Calculated properties

r2SCAN meta-GGA run on orthorhombic Ca3ThGe4 (calcium thorium germanide) [Pmm2] finished: volume = 24.7 Å³/atom
r2SCAN meta-GGA run on CoO(OH) [R3m] finished: volume = 7.7 Å³/atom; vs measured: CoO(OH) (P63/mmc): volume = 7.77 Å³/atom (diffraction)